{"formula": "silicon carbide (SiC)", "sg": "Imm2, orthorhombic", "expt.": "SiC (R3m): volume = 10.33 Å³/atom (diffraction)", "xc": "BEEF-vdW", "average volume per atom [Å³ per atom]": 11.0}
{"formula": "Hg7S5Se2", "sg": "R3m, rhombohedral", "xc": "Stillinger-Weber (force field)", "lowest optical-branch frequency at the BZ center (negative for an imaginary mode) [cm⁻¹]": 21.53}
{"formula": "Zr2CN", "sg": "P6_3/mmc, hexagonal", "case": "using the Nb2CN cell parameters", "xc": "HSE06", "DOS near EF (about ±0.2 eV) [states/eV per atom]": 0.267}
{"formula": "In4SbAsBi2", "sg": "I-4, tetragonal", "xc": "WC", "DOS near EF (about ±0.2 eV) [states/eV per atom]": 0.033}